Computed values

SnC (P6₃mc) by MACE-MPA-0 (machine-learned potential) → volume per atom 16.1 Å³/atom
Bi₄NO₄Br (C2/m), -4.5% uniaxial strain along [010] by GGA-PBE → volume per atom 19.5 Å³/atom
InGaSe2 (P-6m2) by revPBE+D3(BJ) → volume per atom 26.5 Å³/atom
ordered Sn₀.₂₅Si₀.₇₅ (P-4m2), +2.25% uniaxial strain along [110] by GGA-PBE → volume per atom 24.1 Å³/atom
ordered W₀.₅Mo₀.₅SeTe (P3m1) by optB88-vdW → volume per atom 24.0 Å³/atom
ZrTa₄C₅ (R-3m) by PET-OMAD-S (machine-learned potential) → volume per atom 11.2 Å³/atom
HfS₂ (Fm-3m) by GGA-PBEsol → volume per atom 19.5 Å³/atom
spinel FeIn₂S₄, +3.6% uniaxial strain along [001] by PET-OMat-S (machine-learned potential) → volume per atom 22.0 Å³/atom
bcc Sb by PET-OMAD-S (machine-learned potential) → volume per atom 25.9 Å³/atom [measured: Sb (R-3m): volume = 29.99 Å³/atom (78 K, diffraction)]
magnesite (MgCO3) (R-3c) by MACE-MPA-0 (machine-learned potential) → volume per atom 9.7 Å³/atom [measured: volume = 9.29 Å³/atom (diffraction)]
MoFeIr₂B₂ (Pmn2₁), +2% biaxial strain in the (010) plane by GGA-PBEsol → volume per atom 11.4 Å³/atom
Ba₃S₂Se (P-6m2) by SCAN → volume per atom 34.1 Å³/atom
Zn₂SO₄ (P2/c) by MACE-MPA-0+D3(BJ) (machine-learned potential) → volume per atom 14.4 Å³/atom
Ga2AlSbAs2 (P3m1) by GGA-PBE → volume per atom 26.0 Å³/atom
V3Si4As2 (C222) by GGA-PBEsol → volume per atom 13.2 Å³/atom
ordered CdMnSe₀.₅Te₁.₅ (P3m1), +0.5% uniaxial strain along [1-100] by PET-OMat-S (machine-learned potential) → volume per atom 25.6 Å³/atom
ordered GaTe₀.₅Se₀.₅ (R3m), -1.5% biaxial strain in the (0001) plane by PBE+D3(BJ) → volume per atom 26.6 Å³/atom
ordered Sn₀.₅Si₀.₅O₂ (C2), +2% uniaxial strain along [001] by MACE-MPA-0 (machine-learned potential) → volume per atom 19.0 Å³/atom
PbSi₃C₄ (P-43m) by GFN1-xTB (tight binding) → volume per atom 12.4 Å³/atom
L12 AlFe₃ by GGA-PBEsol → volume per atom 11.7 Å³/atom
Mg₂Zn₅O₇ (R3m), +1% biaxial strain in the (10-10) plane by r²SCAN → volume per atom 12.0 Å³/atom
Na₂PbSnO₄ (P-6m2) by GGA-PBE → volume per atom 16.6 Å³/atom
ordered Mg₀.₅Zn₀.₅Se (Cm), +1.2% uniaxial strain along [001] by GGA-PBEsol → volume per atom 24.3 Å³/atom
SnGe5Si10 (P1), -3.6% uniaxial strain along [010] by GFN1-xTB (tight binding) → volume per atom 22.8 Å³/atom